With r2SCAN+D3(BJ), we obtain for BN (F-43m) a mean electronic dielectric constant ε_∞ of 4.447, a n_avg (long-wavelength limit, mean over directions) of 2.109 and a refractive index difference n_e − n_o of 0.000. As measured, it has an electronic permittivity of 4.5 (cubic, 300 K) and a refractive index of 2.117 (zincblende, visible range). As measured, BN (hexagonal layered (hBN), P63/mmc) has a size of the birefringence of 0.9 (single crystal, at 250 nm, optically negative, imaging spectroscopic ellipsometry).

Calculations on rhombohedral BaCaF2 (R-3m, No. 166) (uniaxially strained by +1.6% along [11-20]) with PBEsol yield a lowest optical phonon frequency at Γ (imaginary shown as negative) of 105.1 1/cm.

With PET-MAD-S 1.6 (machine-learned potential), we obtain for rhombohedral CdTl4Sb4Te (R3m, No. 160) (remark: without LO-TO splitting) a maximum zone-center phonon frequency (no LO-TO splitting) of 163 1/cm.

Calculations on trigonal BaLaZn2Si2 (P-3m1, No. 164) (-1% equibiaxial strain in (0001)) with MS1 yield an electronic density of states near the Fermi level (within about 0.2 eV) of 0.518 states/eV per atom.

Calculations on LiInS2 (R-3m) with HSE06 yield a cell volume per atom of 18.6 Å^3/atom. As measured, LiInS2 (Pna21) has a volume of 22.43 Å³/atom (diffraction).

Calculations on tetragonal MgCdPb2As4 (I-4, No. 82) (constrained to the MgCdPb2P4 lattice) with HSE06 yield a calculated VBM–CBM gap of 0.37 eV.

With r2SCAN, we obtain for orthorhombic TiIrCu (Cmcm, No. 63) (remark: without LO-TO splitting) a maximum zone-center phonon frequency (no LO-TO splitting) of 289 1/cm.

Calculations on trigonal Cd2ZrN2 (P-3m1, No. 164) with PBEsol (remark: without LO-TO splitting) yield a maximum zone-center phonon frequency (no LO-TO splitting) of 568 1/cm.

With LDA, we obtain for Pd5AgS (P4/mmm) a formation energy per atom of -0.17 eV/atom.

Calculations on Ta2Au3 (P4/nmm) with PBEsol yield a calculated VBM–CBM gap of 0.00 eV.

With r2SCAN, we obtain for cubic CdAu2Sn (Fm-3m, No. 225) a calculated VBM–CBM gap of 0.00 eV.

With r2SCAN+D3(BJ), we obtain for CdI2-type SiS2 (uniaxially strained by +1.5% along [11-20]) a lattice constant a of 3.277 Å, a lattice parameter c of 5.826 Å, a density of 2.801 g/cm^3, a mean nearest-neighbour distance of 2.289 Å, a smallest first-neighbour distance of sulfur of 2.289 Å and a longest S–X distance (X = first-shell neighbor) of 2.314 Å. When unstrained SiS2 (Ibam) is measured, the density is 2020 kg/m³, or 2.02 g/cm³ (298 K).

Calculations on tetragonal NbPt2Cu (P4/mmm, No. 123) with HSE06 yield a formation energy per atom of -0.36 eV/atom.

With HSE06, we obtain for tetragonal NbRuRhAl (I-4m2, No. 119) a calculated VBM–CBM gap of 0.00 eV.

With r2SCAN, we obtain for tetragonal ZrCuIn2 (P4/mmm, No. 123) (constrained to the ZrAgIn2 lattice) an electronic density of states near the Fermi level (within about 0.2 eV) of 0.368 states/eV per atom and a mean carrier speed at the Fermi energy of 5.946 10⁵ m/s.

Calculations on hexagonal LaGaGe (P6/mmm, No. 191) with MACE-MPA-0 (machine-learned potential) yield a lowest optical phonon frequency at Γ (imaginary shown as negative) of 28.69 1/cm.

Calculations on tetragonal YCu4Zn2 (I4/mmm, No. 139) with HSE06 yield an electronic density of states near the Fermi level (within about 0.2 eV) of 0.367 states/eV per atom.

Calculations on cubic Ba2RuInO6 (Fm-3m, No. 225) (+1.5% equibiaxial strain in (111)) with PBEsol+SOC (remark: not the ground state) yield a magnetic moment of 0.30 Bohr magnetons per atom.

With PBEsol, we obtain for hexagonal NaAcSbH (P-6m2, No. 187) a formation energy per atom of -0.66 eV/atom.

With PBEsol, we obtain for Rb2Ca2SbBi (P4mm) an elastic constant C33 of 29.06 GPa, an elastic constant C44 of 6.42 GPa, a polycrystalline Poisson's ratio ν (Hill average) of 0.280, a polycrystalline longitudinal sound velocity of 2.796 km s⁻¹, a transverse elastic wave velocity in the polycrystal of 1.546 km s⁻¹ and a Debye temperature (elastic) of 149.2 K.

With HISS+SOC, we obtain for orthorhombic Ag2HgSiS2Se2 (Fmm2, No. 42) a calculated lowest direct bandgap of 1.795 eV and a harmonic mean of the directional hole effective masses of 0.673 m₀.

Calculations on cubic Ta4C3O (Pm-3m, No. 221) with SevenNet-0 (machine-learned potential) yield a cell volume per atom of 11.2 Å^3/atom.

With rVV10, we obtain for SnP (R3m) (remark: without LO-TO splitting) a maximum zone-center phonon frequency (no LO-TO splitting) of 291 1/cm.

Calculations on ZnCd2Se3 (P3m1) (-3% uniaxial strain along [0001]) with PET-OMAD-S (machine-learned potential) yield a lowest optical phonon frequency at Γ (imaginary shown as negative) of 21.50 1/cm.

With PET-OMAD-S (machine-learned potential), we obtain for hexagonal ZrLiSi (P-6m2, No. 187) a bulk elastic modulus of 95 GPa.

Calculations on cubic HfPdAgAl (F-43m, No. 216) with r2SCAN yield a lowest optical phonon frequency at Γ (imaginary shown as negative) of 99.59 1/cm.

Calculations on hexagonal CoGeN2 (P63/mmc, No. 194) with r2SCAN yield a formation energy per atom of 0.40 eV/atom.

With optB88-vdW+U, we obtain for LaHgAsO (P4/nmm) a cell volume per atom of 21.0 Å^3/atom.

Calculations on tetragonal AsGaO2S (P4mm, No. 99) with r2SCAN yield a harmonic mean of the directional hole effective masses of 0.568 m₀.

Calculations on L12 PtNi3 (Pm-3m) (+2% biaxial strain in the (110) plane) with HSE06 (remark: doubtful: the cells may be in different spin or electronic states, so their differences needn't come from the stated change) yield a cell volume per atom of 12.8 Å^3/atom.

Calculations on monoclinic Be4Te3S (Pm, No. 6) with r2SCAN+D3(BJ) yield a formation energy per atom of -0.49 eV/atom.

Calculations on La2CoNiO6 (R-3) with r2SCAN yield a formation energy per atom of -2.53 eV/atom.